First-principles data

formula & symmetry & case & lab value & theory & result \\
\hline
LiZnP & F-43m & - & volume = 16.08 Å³/atom (diffraction) & HSEsol & cell volume per atom 15.3 Å³/atom \\
Pb1 Se3 & P2$_1$/m & - & - & r2SCAN+rVV10 & bulk modulus B 18 GPa \\
L12 Cu$_3$Al & - & - & - & r²SCAN & current spin polarisation (positive for majority spin) 0.00 %; smallest unscreened plasma frequency for any polarisation direction 9.27 eV; largest principal plasma frequency 9.27 eV; bulk resistivity times mean free path, ρ$_{0λ}$ 6.9 10⁻¹⁶ Ω m²; (ρλ)_min (best transport axis) 6.9 10⁻¹⁶ Ω m²; ρλ figure of merit along the least favorable axis 6.9 10⁻¹⁶ Ω m² \\
CsCl-type NiSi(100) surface & - & NM calculation & - & r²SCAN & surface energy σ 0.41 J/m2 \\
Zr6AuBi2 & P-62m & - & - & r²SCAN & net magnetic moment μ 0.00 μ_B/atom \\
Sb2 Te1 Y3 & Immm & - & - & r2SCAN+rVV10 & heat of formation -1.51 eV per atom \\
Cu1 Dy1 Ga3 & I$\bar{4}$m2 & - & - & r²SCAN & intermediate principal plasma energy normalized to the largest 1; total solar absorptance of a smooth, flat surface 43 %; T$_{vis}$ (daylight, 10 nm thick film) 22 %; localized surface plasmon resonance quality factor −ε$_1$/ε$_2$ at 300 nm 0.31; R at 300 nm 54 %; reflectivity difference ΔR between polarisations at λ = 300 nm 4 points \\
Ce2 O6 Zr1 & P$\bar{3}$m1 & - & - & r2SCAN+rVV10 & density ρ 6.91 g/cc; E$_{hull}$ (compound itself excluded from the hull) 42 meV per atom; E$_{coh}$ 7.27 eV per atom \\